DFT results

Calculations on SnHfGe2 in P3m1 with DFT-PBEsol (remark: without LO-TO splitting) yield a highest-frequency Γ mode without LO–TO splitting of 235 cm^-1.

Calculations on rhombohedral TiTe2 in R-3m with optB86b-vdW (remark: without LO-TO splitting) yield a highest-frequency Γ mode without LO–TO splitting of 261 cm^-1.

Calculations on CsBrF6 in R-3m with DFT-PBEsol (remark: without LO-TO splitting) yield a highest-frequency Γ mode without LO–TO splitting of 554 cm^-1. As measured, CsBrF6 (R-3) has a highest zone-centre phonon of 562 cm⁻¹ (powder, Raman).

With DFT-PBEsol, we obtain for CdSe in Fm-3m (-1% biaxial strain in the (001) plane) (remark: without LO-TO splitting) a highest-frequency Γ mode without LO–TO splitting of 114 cm^-1. When unstrained CdSe (wurtzite, P63mc) is measured, the zone-centre TO phonon is 166 cm⁻¹ (A1 (E parallel to c)).

Calculations on tetragonal Cs2SnClBr5 in I4mm (on the lattice of Cs2GeClBr5) with hybrid DFT (HSE06) (remark: without LO-TO splitting) yield a highest-frequency Γ mode without LO–TO splitting of 278 cm^-1.

With DFT (r2SCAN), we obtain for orthorhombic Cd2Zn3S2Se3 in Imm2 (remark: without LO-TO splitting) a highest-frequency Γ mode without LO–TO splitting of 301 cm^-1.

With DFT (r2SCAN), we obtain for Ga8P4As3Sb in P3m1 (on the lattice of In8P4As3Sb) (remark: without LO-TO splitting) a highest-frequency Γ mode without LO–TO splitting of 290 cm^-1.

Calculations on monoclinic Hf2TiS5Se in Cm (+3% uniaxial strain along [100]) with HSE06+D3(BJ) (remark: without LO-TO splitting) yield a highest-frequency Γ mode without LO–TO splitting of 357 cm^-1.

Calculations on triclinic C5H3ClN2O2 in P1 (at 2 GPa) with r2SCAN+D3(BJ) (remark: without LO-TO splitting) yield a highest-frequency Γ mode without LO–TO splitting of 3236 cm^-1.

With DFT (r2SCAN), we obtain for CaCdAg4S4 in C2/m (remark: without LO-TO splitting) a highest-frequency Γ mode without LO–TO splitting of 265 cm^-1.

With DFT (LDA), we obtain for tetragonal Ga4SnSb2Te in I-42m (remark: without LO-TO splitting) a highest-frequency Γ mode without LO–TO splitting of 241 cm^-1.

With DFT-PBEsol, we obtain for rhombohedral Cd5PbSSe5 in R3 (on the lattice of Cd5HgSSe5) (remark: doubtful: a control may not isolate what it is meant to, or may not be quite as described; without LO-TO splitting) a highest-frequency Γ mode without LO–TO splitting of 274 cm^-1.